Simulation summary

We ran PET-OMAD-S (machine-learned potential) on LiSbS (P21/m) (remark: without LO-TO splitting) and found that its highest optical phonon frequency at Γ is 397 1/cm.
When In on the Al site (In_Al) in monoclinic Al₄Au₈Ca (C2/m) (1/8 substitution) is calculated with PET-MAD-S 1.6 (machine-learned potential), the substitution energy E_sub is 0.85 eV.
When the (101) face of tetragonal CoHf₄P (P4/mcc) (t_film = 4.0 Å) is calculated with r2SCAN, the D(E) averaged from about 0.2 eV below to about 0.2 eV above EF is 0.831 states/eV per atom.
We ran r2SCAN0 on tetragonal CrCu₂Se₄ (I4̄2m) and found that its calculated largest Eg near the Fermi energy is 1.703 eV and its calculated E_gap (HOMO-LUMO) is 1.703 eV.
When the (112̄0) face of rhombohedral As₂CrSc (R3̄m) (t_film = 3.8 Å) is calculated with r2SCAN, the E_surf is 1.18 J/m2.
We ran SOGGA11 on wurtzite-stannite Cu₂MgS₄Si and found that its calculated largest Eg near the Fermi energy is 1.629 eV and its calculated E_gap (HOMO-LUMO) is 1.629 eV. When it is measured, the band gap is 3.2 eV (powder, UV/Vis/NIR diffuse reflectance).
We ran PBEsol+SOC on a neutral In vacancy (site 3 of 6) in In6N5As (P3m1) (36-atom cell) (remark: doubtful: the moment doesn't fit the electron count, so bands are partly filled on this k-mesh) and found that its net spin magnetization integrated over the cell is 1.38 Bohr magnetons, its maximum spin magnetic moment on a single atom is 0.327 Bohr magnetons and its max. abs. orbital moment on a single atom is 0.001 Bohr magnetons.
We ran r2SCAN on a sheet of tetragonal F₄In₂Pb (I4/mmm) (1L) and found that its ionization energy is 5.51 eV.